{"formula": "Pb5SSe3Te", "sg": "I4mm", "case": "-2.25% uniaxial strain along [001]", "xc": "PET-OMat-S (machine-learned potential)", "V/N [Å3/atom]": 30}
{"formula": "Al3GaIn3P7", "sg": "R3m", "xc": "r2SCAN", "V/N [Å3/atom]": 23}
{"formula": "ordered Cd0.4Hg0.6S0.6Se0.4", "sg": "Imm2", "case": "ε_biax = -2.4% in the (001) plane", "xc": "PBEsol", "V/N [Å3/atom]": 26}
{"formula": "AgAlO2", "sg": "I-42d", "experiment": "AgAlO2 (P63/mmc): volume 11.09 Å³/atom (diffraction)", "xc": "r2SCAN+D4", "V/N [Å3/atom]": 13}
{"formula": "Ca2RhNiZn", "sg": "Imm2", "case": "at 9 GPa", "xc": "HSE06", "V/N [Å3/atom]": 18}
{"formula": "wurtzite CdTe", "sg": "P63mc", "experiment": "CdTe (F-43m): volume 34.01 Å³/atom (diffraction)", "xc": "r2SCAN", "V/N [Å3/atom]": 35}
{"formula": "LiMgHgAs", "sg": "F-43m", "xc": "WC", "V/N [Å3/atom]": 19}
{"formula": "Ta2MoCr", "sg": "Fm-3m", "xc": "PBEsol", "V/N [Å3/atom]": 15}